When Ca1 Ge1 In1 in No. 156 is calculated with DFT (r2SCAN) (remark: doubtful), the resistivity at 300 K is 69 μΩ cm.

When Al2 N3 Sc1 in No. 44 is calculated with SCAN+rVV10, the formation energy is -1.7 eV/atom.

When pyrite-type SiO2 is calculated with BKS (force field) (remark: without LO-TO splitting), the highest zone-center phonon is 1106 cm-1. In the lab, SiO2 (rutile (stishovite), P42/mnm) shows a highest zone-centre phonon of 967 cm⁻¹ (Raman scattering).

When Al1 Cu1 Ga1 Zn1 in No. 67 is calculated with DFT-PBEsol, the formation energy is 0.0 eV/atom.

When Sn4PbGeSi2 in Cm is calculated with DFT (r2SCAN), the volume is 30 Å³/atom.

When ordered GaP0.5As0.25Sb0.25 in No. 156 (ε_[1-100] = +1%, uniaxial) is calculated with SG4 (remark: without LO-TO splitting), the highest zone-center phonon is 361 cm-1.

We ran DFT-PBEsol on C2 Cu1 Na1 in No. 123 (remark: doubtful) and found that its mean electronic relative permittivity is 4.792 and its long-wavelength refractive index (mean over directions) is 2.189.

We ran r2SCAN+D3(BJ) on Ag2 Cl6 In1 Na1 in No. 146 (biaxially strained by -4.5% in the (0001) plane) and found that its lowest optical phonon at the zone centre (negative if imaginary) is 44.16 cm⁻¹, its mean electronic relative permittivity is 3.477 and its long-wavelength refractive index (mean over directions) is 1.865.